* orthorhombic ZnAs (zinc monoarsenide) (Pbca, orthorhombic): r2SCAN atomic volume 19 A^3/atom; vs lab value: volume = 19.46 Å³/atom (100 K, diffraction)
* InSb0.125P0.875/Mg0.5625Zn0.4375Se on a (110) InP substrate: HSE06 + spin-orbit coupling band offset VBM(InP0.875Sb0.125) − VBM(Zn0.4375Mg0.5625Se) 1.30 eV, calculated band gap of InSb0.125P0.875 0.959 eV, calculated band gap of Mg0.5625Zn0.4375Se 2.79 eV
* Ga0.5In0.5P/In0.375Al0.625As0.1875P0.8125 on a (001) GaAs substrate: HSE06 + spin-orbit coupling band offset CBM(In0.375Al0.625As0.1875P0.8125) − CBM(In0.5Ga0.5P) -0.0373 eV, band offset VBM(In0.5Ga0.5P) − VBM(In0.375Al0.625As0.1875P0.8125) 0.182 eV, calculated band gap of Ga0.5In0.5P 1.94 eV, calculated band gap of In0.375Al0.625As0.1875P0.8125 2.08 eV
* OsAs2 (010) [Pnnm]/yttrium tantalate (001) [P2/c] heterostructure: r²SCAN+rVV10 with HSE06 band edges band offset VBM(OsAs2) − VBM(YTaO4) 3.26 eV, band offset CBM(OsAs2) − CBM(YTaO4) -1.12 eV
* Fd-3m Si(110) on P-3m1 SrMg2As2(0001), fit 2: r²SCAN+rVV10 with HSE06 band edges band offset VBM(Si) − VBM(SrMg2As2) 0.210 eV, band offset CBM(Si) − CBM(SrMg2As2) -0.532 eV
* monolayer magnesium iodide stacked on monolayer tungsten ditelluride: r²SCAN+rVV10 with HSE06 band edges (remark: this method failed a lab check: barrier for holes) band offset VBM(WTe2) − VBM(MgI2) 2.07 eV
* SrNb4O6 (001) [P4/mmm]/bismuth selenide (0001) [R-3m] interface: r²SCAN+rVV10 with HSE06 band edges (remark: this method failed a lab check: a barrier's change between two metals on one substrate) barrier height Φ_Bp 1.49 eV
* Fd-3m MgAl2O4(110) on Fd-3m CoAl2O4(110): r²SCAN+rVV10 ideal work of separation 4.80 J m⁻², d_min (film–substrate) 1.91 Å, interface dipole potential -1.02 eV
* tungsten (110) [Im-3m]/calcium pyroniobate (110) [Fd-3m] interface: r²SCAN+rVV10 (remark: this method failed a lab check: work of separation) ideal work of separation 1.09 J m⁻²
* titanium nitride (100) [Fm-3m]/dicesium trisulfide (110) [Cmc21] interface: r²SCAN+rVV10 d_min (film–substrate) 2.63 Å, interface dipole potential 0.929 eV
* platinum (100) [Fm-3m]/lanthanum oxyselenide (01-11) [P-3m1] interface: r²SCAN+rVV10 d_min (film–substrate) 2.10 Å, interface dipole potential 1.92 eV
* cobalt aluminide (100) [Pm-3m]/barium oxide (100) [Fm-3m] interface, lattice match 2: r²SCAN+rVV10 with HSE06 band edges (remark: this method failed a lab check: a barrier's change between two metals on one substrate) barrier height Φ_Bn 0.443 eV, barrier height Φ_Bp 2.78 eV